Formula & Space group & System & Theory & Remark & Result & observed \\
\hline
In$_{3}$GaAlP$_{5}$ (indium gallium aluminum phosphide) & R3m & (11$\bar{2}$0) surface, thickness t = 8.1 Å & HSE03 & - & calculated smallest direct gap 2.166 eV & - \\
BeTiCTe (11$\bar{2}$0) surface & R3m & thickness t = 10.0 Å & DFT (PBE) & doubtful: the cells may differ in a second way, such as a distortion that only some of them made, so their differences needn't come from the stated change & electron affinity 4.42 eV & - \\
ScIn2GaO6 & R3 & - & WC & - & hole mass (harmonic mean over directions) 1.579 m_e; energy of mixing from ScIn3O6 and ScGa3O6 in the R3 structure 13.58 meV/atom & - \\
WS$_{2}$ (tungsten disulfide) & P6$_{3}$/mmc & nanosheet, layer number N = 1 & HSE06@PBE & - & ionization energy 5.87 eV & WS2 (R3m): ionisation energy 5.74 eV (film, 1 layer) \\
ordered Sn$_{0.1}$Ge$_{0.9}$ & Cm & O$_{i}^{0}$ center, calculated in a cell of 30 atoms & GFN1-xTB (tight binding) & - & density of states within about 0.4 eV of the Fermi level 0.072 states/eV per atom & - \\
InAs (indium arsenide) & - & Mg$_{In}$ center, 25% Mg substitution & PBE0 & doubtful & net spin moment of the cell 0.250 μB; largest spin moment on one atom 0.031 μB & - \\
TaMoS$_{3}$Se & P3m1 & I$_{S}$ center (site 1 of 3), site fraction 1/12 & PBE+D3(BJ) & - & substitution energy 0.47 eV & - \\
HfTa2NbC4 & C2/m & - & BLYP & - & density of states within about 0.4 eV of the Fermi level 0.312 states/eV per atom & - \\
Cd3SSeTe & P3m1 & (11-20)-oriented surface, 6.5 Å film & DFT (PBEsol) & - & surface energy 0.32 J/m2 & - \\
TiCo$_{3}$N (titanium cobalt nitride) & Pm$\bar{3}$m & - & DFT (PBEsol) & - & lattice constant a 3.724 Å; density 7.676 g/cm³; mean distance to the nearest neighbour 2.016 Å; mean distance from Ti to its 12 nearest neighbours 2.633 Å & - \\
titanium dioxide-II & - & N$_{O}$ center, site fraction 1/16 & SevenNet-0 (machine-learned potential) & - & substitution energy 4.38 eV & - \\
Sr2HfSnO6 & I4/m & - & r2SCAN meta-GGA & - & energy of formation -3.08 eV/atom & - \\
D019 Ni$_{3}$Sn (0001) surface & - & thickness t = 8.4 Å & DFT (PBEsol) & - & work function 4.84 eV & - \\
Al$_{3}$In$_{3}$Se$_{4}$S$_{2}$ & - & nanosheet & HSE06@PBE & - & calculated band gap 2.85 eV & - \\
CdZn$_{5}$S$_{3}$O$_{3}$ & P3m1 & - & r2SCAN meta-GGA & - & energy of formation -1.13 eV/atom & - \\
Pb$_{3}$S$_{2}$Se (001) surface & Immm & thickness t = 19.0 Å & DFT (PBEsol) & doubtful & work function 4.25 eV & - \\
CoNiTe$_{4}$ (cobalt nickel telluride) & P$\bar{3}$m1 & (10$\bar{1}$0) surface, thickness t = 13.3 Å & DFT-LDA & - & density of states within about 0.2 eV of the Fermi level 0.610 states/eV per atom & - \\
ordered In$_{0.5}$Ga$_{0.5}$Sb (11$\bar{2}$0) surface & P3m1 & thickness t = 4.5 Å & DFT (PBE) & - & ionization energy 4.85 eV & - \\
Pt$_{2}$S$_{2}$SeTe & P3m1 & nanosheet, 3-layer slab & PBE+D3(BJ) & doubtful & work function 5.29 eV & - \\
CrF$_{3}$ (chromium(III) fluoride) & R$\bar{3}$c & V$_{F}^{0}$ center, calculated in a cell of 32 atoms & SCAN & - & net spin moment of the cell 25 μB; largest spin moment on one atom 3.216 μB & - \\
ordered Sc$_{0.75}$In$_{0.25}$N & I4/mmm & C$_{N}$ center (next to 2 In and 4 Sc), 25% C substitution & r2SCAN meta-GGA & - & lattice constant a 4.551 Å; lattice constant c 9.351 Å; mean distance from the doped site to its 6 nearest neighbours 2.308 Å; change in volume per atom 2.666 % & - \\
SbBr3 & R-3 & sheet, 1 layer & r2SCAN+D3(BJ) & - & calculated band gap 3.35 eV & - \\
In5Al2As7 & Cm & neutral As vacancy (site 1 of 7), 42-atom cell & DFT (PBE) & - & mean outward shift of the defect site's first shell of neighbours -0.269 Å; largest shift of a host atom 0.447 Å & - \\
SrBaNb$_{2}$O$_{6}$ (strontium barium niobium oxide) & P4/mmm & F$_{O}$ center (site 2 of 2), 16.7% F substitution & r2SCAN meta-GGA & - & density of states within about 0.4 eV of the Fermi level 0.350 states/eV per atom & - \\
Li$_{2}$PdH$_{4}$ (lithium palladium hydride) & I4/mmm & Pd$_{Li}^{0}$ center, calculated in a cell of 28 atoms & vdW-DF-C09 & doubtful & net spin moment of the cell 0.005 μB; largest spin moment on one atom 0.002 μB & - \\
Li$_{2}$SnN$_{2}$ (lithium tin nitride) & P$\bar{3}$m1 & (10$\bar{1}$1) surface, thickness t = 10.0 Å & PBE+D3(BJ) & doubtful: it includes the strain energy of another functional's geometry & surface energy 1.98 J/m2 & - \\
TaNbC2 & P-6m2 & (11-20) surface, 9.2 Å film & DFT-LDA & - & density of states within about 0.2 eV of the Fermi level 0.357 states/eV per atom & - \\
AlB2-type YB2 & P6/mmm & C substituting for B, 1 in 16 & DFT (PBE) & - & density of states within about 0.4 eV of the Fermi level 0.311 states/eV per atom & - \\
Bi$_{2}$Sb$_{2}$Se$_{3}$Te$_{3}$ (010) surface & Cm & thickness t = 6.3 Å & DFT-LDA & - & electron affinity 4.37 eV & - \\
In3GaSb4 & Cm & - & DFT (PBE) & - & volume 34.9 Å³/atom & - \\
RbLiS & P4/nmm & (100) surface, 13.1 Å film & DFT (PBE) & - & electron affinity 1.53 eV & - \\
Ga5AlP5As & Pm & Ge substituting for Ga (site 1 of 5), 1 in 10 & MACE-MPA-0+D3(BJ) (machine-learned potential) & - & substitution energy 1.10 eV & - \\